formula & space group & system & theory & remark & result & observed \\
\hline
Mn3Fe3SnGe & #187 & at 5 GPa & DFT (PBEsol) & - & cell volume per atom 12.0 A^3/atom & - \\
ZrTaSnSe6 & #156 & - & r2SCAN+D3(BJ) & - & cell volume per atom 24.5 A^3/atom & - \\
In4NP2Sb & #115 & +4.5% shear strain between [001] and [100] & r2SCAN meta-GGA & - & average nearest-neighbor distance ⟨d_NN⟩ 2.471 Å; smallest first-neighbour distance of indium 2.292 Å; longest center-to-vertex distance in the In coordination polyhedron 2.784 Å & - \\
Cs2LiCoF6 & #166 & - & HSE06 hybrid DFT & - & net magnetization 0.40 μ_B/atom & - \\
ordered BaSnSe1.5Te1.5 & #187 & at 2 GPa & LAK & doubtful & near-Fermi-level density of states (DOS, window half-width ≈ 0.2 eV) 0.329 states/eV per atom & - \\
SnO2 & #9 & - & vdW-DF-cx & - & electron band mass 0.45 m0 & SnO2 (P42/mnm): electron mass = 0.3 m_e (density-of-states) \\
FeTi2S3Se & #8 & - & PET-OMat-S (machine-learned potential) & - & heat of formation -1.07 eV/atom & - \\
GeF2 & P212121 & -0.5% biaxial strain in the (100) plane & rev-vdW-DF2 & doubtful & electron band mass 1.23 m0 & - \\
Ga3AsSb2 & #119 & -1.2% uniaxial strain along [001] & r2SCAN meta-GGA & doubtful: the differences between the cells may be largely numerical noise or rounding & lowest zone-centre optic mode frequency (negative when imaginary) 49.60 cm-1 & - \\
Sb2S3 & #166 & +0.75% biaxial strain in the (0001) plane & PBE+D3(BJ) & - & unit-cell edge length a 3.909 Å; cell parameter along the c axis 26.96 Å; volumetric mass density 4.745 g/cm³; average nearest-neighbor distance ⟨d_NN⟩ 2.711 Å; smallest first-neighbour distance of antimony 2.670 Å; longest center-to-vertex distance in the Sb coordination polyhedron 2.875 Å & unstrained Sb2S3 (black, Pnma): density = 4.6 g/cm³ (298 K) \\
hexagonal CdS & - & - & DFT (PBEsol) & without LO-TO splitting & highest optical phonon frequency at Γ 298 cm-1 & CdS (F-43m): highest zone-centre phonon = 246 cm⁻¹ (film, 4.1 nm, 100 K, in situ resonant Raman) \\
ordered Sn0.0625Ge0.5625Si0.375 & #156 & - & GFN1-xTB (tight binding) & - & K_0 73 GPa & - \\
cubic CsCdCl3 & Pm-3m & - & HSE06 hybrid DFT & - & theoretical direct band gap 3.539 eV & CsCdCl3 (P63/mmc): optical gap = 4.75 eV (optical absorption) \\
ordered CoNi3Si1.5Ge0.5 & #156 & - & PET-OMat-S (machine-learned potential) & - & c44 50.37 GPa; polycrystalline Poisson's ratio ν (Hill average) 0.374; longitudinal sound speed in the polycrystalline material 5.934 km/s; v_t (polycrystal) 2.659 km/s; Debye temperature (elastic) 400.4 K & - \\
lanarkite (Pb2SO5) & - & -1% biaxial strain in the (001) plane & DFT (PBE) & - & cell volume per atom 16.3 A^3/atom & unstrained Pb2SO5 (C2/m): volume = 15.39 Å³/atom (diffraction) \\
α-Si3N4 & P31c & -3.6% biaxial strain in the (0001) plane & GFN1-xTB (tight binding) & - & E_strained − E_unstrained 32.83 meV atom⁻¹; average of the two in-plane principal stresses (tension taken as positive) -12.92 GPa & - \\